Sr3AgGa (space group #63)
functional: r2SCAN+rVV10
remark: metallic, and in good metals electrons carry most of the heat
ratio of bulk modulus to shear modulus: 1.74
vl: 3.18 km/s
transverse sound velocity: 1.81 km/s
average sound speed v_avg: 2.01 km/s
characteristic Debye temperature Θ: 186 K
minimum lattice thermal conductivity: 0.36 W m⁻¹ K⁻¹

SrPbGeO4 (space group #19)
functional: r2SCAN meta-GGA
Ge 4p electron count per atom (filled states): 1.0
barycentre of the filled part of the Ge 4p band referenced to the valence band edge Ev: -3.60 eV
O 2p electron count per atom (filled states): 5.1
barycentre of the filled part of the O 2p band referenced to the valence band edge Ev: -1.95 eV

ZnSO4 (space group I-4)
functional: r2SCAN meta-GGA
ΔEf: -1.55 eV per atom
observed: ZnSO4 (orthorhombic, Pnma): formation enthalpy = -982.8 kJ/mol, or -1.698 eV/atom (298 K)

RbVF4 (space group #65)
functional: r2SCAN+U shifted to the HSE06 gap
real part of the refractive index for E ∥ a at 589 nm: 1.47
refractive index along the b axis at 589 nm: 1.48
nc(589 nm): 1.51

K2AgH3 (space group #64)
functional: r2SCAN meta-GGA
Bader partial charge averaged over K sites: 0.79 e
Bader partial charge averaged over Ag sites: -0.02 e
Bader partial charge averaged over H sites: -0.52 e

Mn6AlGe (space group #200)
functional: r2SCAN meta-GGA
Ge 4p electron count per atom (filled states): 3.6
germanium 4p band centre (filled states only, Fermi level at zero): -3.88 eV

Ba3Y2NpO9 (space group Immm)
functional: r2SCAN+U
size of the spin moment per neptunium atom with spin-orbit interaction included: 0.97 Bohr magnetons

CsRa2Nb3O10 (space group P4/mmm)
functional: r2SCAN meta-GGA
electron effective mass m*: 0.46 m0

Ba2SnS4 (space group P21/m)
functional: r2SCAN+rVV10
volume per atom: 29.3 Å³/atom
observed: Ba2SnS4 (Pna21): volume = 29.54 Å³/atom (diffraction)

Ca2ScNbO6 (space group #12)
functional: r2SCAN meta-GGA
band gap pressure coefficient: 15.1 meV/GPa
computed band gap volume deformation potential: -2.53 eV
computed volume deformation potential of the minimum direct band gap: -1.83 eV
bulk modulus under hydrostatic loading: 167 GPa

Co3Ga (space group I4/mmm)
functional: r2SCAN meta-GGA
bulk modulus B0: 171 GPa

CaAu(SeO3)2 (space group #15)
functional: r2SCAN meta-GGA
computed energy band gap: 1.07 eV